Computed values

Cr<sub>2</sub>InLuO<sub>8</sub> (space group No. 164) / hybrid DFT (HSE06) / calculated lowest direct band-gap energy E<sub>dir</sub>: 2.265 eV / directionally averaged hole effective mass (harmonic mean): 1.571 m0
ordered Sn<sub>0.625</sub>Ge<sub>0.375</sub>O (space group No. 107), lattice parameters set to Pb<sub>5</sub>Ge<sub>3</sub>O<sub>8</sub> values / mBJ / calculated lowest direct band-gap energy E<sub>dir</sub>: 1.489 eV
ISbSr<sub>2</sub> (space group No. 166) / RS-DDH / calculated lowest direct band-gap energy E<sub>dir</sub>: 2.375 eV
delafossite silver aluminum oxide (space group No. 166), -2.4% [1-100] uniaxial strain, lateral dimensions fixed / SOGGA11 / calculated lowest direct band-gap energy E<sub>dir</sub>: 2.837 eV
NaCdI3 (space group R-3) / DFT (r2SCAN) / calculated lowest direct band-gap energy E<sub>dir</sub>: 2.986 eV
SSe<sub>2</sub> (space group No. 1), (001)-plane biaxial strain: -2.4% / HSE06+D3 / calculated lowest direct band-gap energy E<sub>dir</sub>: 2.392 eV / directionally averaged hole effective mass (harmonic mean): 1.339 m0 / strain energy: 1.570 meV per atom / mean in-plane stress σ<sub>∥</sub> (positive = tensile): -0.256 GPa
Cs<sub>2</sub>HgK<sub>2</sub>Sb<sub>2</sub> (space group No. 166) / HLE16 / calculated lowest direct band-gap energy E<sub>dir</sub>: 1.858 eV
Fr<sub>2</sub>H<sub>6</sub>Ti (space group No. 164) / DFT (r2SCAN) / calculated lowest direct band-gap energy E<sub>dir</sub>: 1.746 eV
C20H8N2S4 (space group P21/c), at 1 GPa / DFT (LDA) / calculated lowest direct band-gap energy E<sub>dir</sub>: 1.910 eV
C<sub>6</sub>H<sub>12</sub> (space group No. 14), P = 2 GPa / r²SCAN+rVV10 / calculated lowest direct band-gap energy E<sub>dir</sub>: 7.470 eV
ordered K<sub>0.5</sub>Rb<sub>2.5</sub>AgBr<sub>2</sub> (space group No. 12), -2.25% [100] uniaxial strain, lateral dimensions fixed / RS-DDH / calculated lowest direct band-gap energy E<sub>dir</sub>: 3.292 eV
MgNOSc (space group No. 57), P = 4.5 GPa / DFT (r2SCAN) / calculated lowest direct band-gap energy E<sub>dir</sub>: 1.943 eV
delafossite InAgO2 (space group R-3m), +1.12% shear strain between [1-100] and [11-20] / HSE12s / calculated lowest direct band-gap energy E<sub>dir</sub>: 2.807 eV; vs measured: unstrained InAgO2 (3-layer polytype, R-3m): smallest direct gap 3.0 eV (powder, diffuse reflectance)
ordered Cs<sub>2</sub>Cd<sub>0.5</sub>Zn<sub>0.5</sub>Sn (space group No. 12) / hybrid DFT (HSE06) / calculated lowest direct band-gap energy E<sub>dir</sub>: 0.814 eV
boron monophosphide (BP) (space group No. 194), (0001)-plane biaxial strain: +1.5% / B1WC / calculated lowest direct band-gap energy E<sub>dir</sub>: 1.516 eV; vs measured: BP (F-43m): smallest direct gap 4.25 eV (film, photo- and electroreflectance)
CaTa2Sb2O11 (space group Cm) / hybrid DFT (HSE06) / calculated lowest direct band-gap energy E<sub>dir</sub>: 3.757 eV
SrLi2O2 (space group I41/amd) / GW (G₀W₀@r²SCAN) / calculated lowest direct band-gap energy E<sub>dir</sub>: 5.185 eV
strontium orthoplumbate (Sr<sub>2</sub>PbO<sub>4</sub>) (space group No. 14) / hybrid DFT (HSE06) / calculated lowest direct band-gap energy E<sub>dir</sub>: 3.107 eV; vs measured: Sr2PbO4 (orthorhombic Pbam): band gap 1.75 eV (powder, 300 K, UV-Vis diffuse reflectance)
Bi<sub>2</sub>PbS<sub>4</sub> (space group No. 63) / DFT (LDA) / calculated lowest direct band-gap energy E<sub>dir</sub>: 0.918 eV
C<sub>3</sub>H<sub>3</sub>BrN<sub>2</sub>O<sub>3</sub> (space group No. 11) / DFT (LDA) / calculated lowest direct band-gap energy E<sub>dir</sub>: 2.843 eV
PbS<sub>2</sub>Te<sub>3</sub>Zn<sub>4</sub> (space group No. 8) / AM05 / calculated lowest direct band-gap energy E<sub>dir</sub>: 1.683 eV
C<sub>4</sub>MnNSe<sub>5</sub> (space group No. 15) / HSE06+D3(BJ) / calculated lowest direct band-gap energy E<sub>dir</sub>: 1.669 eV
F<sub>3</sub>Ga<sub>2</sub> (space group No. 12), P = 4 GPa / PBEsol0 / calculated lowest direct band-gap energy E<sub>dir</sub>: 4.320 eV
Ca<sub>4</sub>O<sub>10</sub>Zr<sub>3</sub> (space group No. 139), lattice parameters set to Sr<sub>4</sub>Zr<sub>3</sub>O<sub>10</sub> values / RS-DDH / calculated lowest direct band-gap energy E<sub>dir</sub>: 5.967 eV / median energy of optical excitations: 10.10 eV
yttrium oxide iodide (YOI) (space group No. 166), (0001)-plane biaxial strain: -1.2% / HSE06+D3(BJ) / calculated lowest direct band-gap energy E<sub>dir</sub>: 3.276 eV
LaSiO (space group R-3m) / GW (G₀W₀@r²SCAN) / calculated lowest direct band-gap energy E<sub>dir</sub>: 1.396 eV / median energy of optical excitations: 4.179 eV
ilmenite cadmium metastannate (space group No. 148) / DFT (PBEsol) / calculated lowest direct band-gap energy E<sub>dir</sub>: 1.153 eV; vs measured: band gap 3.07 eV (ilmenite)
ordered LiIn<sub>0.5</sub>Al<sub>0.5</sub>S<sub>0.5</sub>Se<sub>1.5</sub> (space group No. 1) / DFT (LDA) / calculated lowest direct band-gap energy E<sub>dir</sub>: 2.285 eV
ordered Ta<sub>0.5</sub>Nb<sub>0.5</sub>As (space group No. 44), (001)-plane biaxial strain: +2.4% / B1WC (remark: doubtful: the k-points may have missed a band edge, or a crossing of bands) / calculated lowest direct band-gap energy E<sub>dir</sub>: 0.253 eV
C<sub>32</sub>H<sub>16</sub>B<sub>2</sub>Co<sub>2</sub>O<sub>8</sub> (space group No. 2), under uniaxial strain of +2.4% in the [100] direction / DSH / calculated lowest direct band-gap energy E<sub>dir</sub>: 4.350 eV
RbLiGeF6 (space group P312), +2% biaxial strain in the (11-20) plane / hybrid DFT (HSE06) / calculated lowest direct band-gap energy E<sub>dir</sub>: 8.596 eV / median energy of optical excitations: 18.42 eV / strain energy: 1.138 meV per atom / mean in-plane stress σ<sub>∥</sub> (positive = tensile): 0.942 GPa
double perovskite Br<sub>6</sub>Cs<sub>2</sub>NaY, (001)-plane biaxial strain: +1.6% / PBE0@PBE / calculated lowest direct band-gap energy E<sub>dir</sub>: 6.420 eV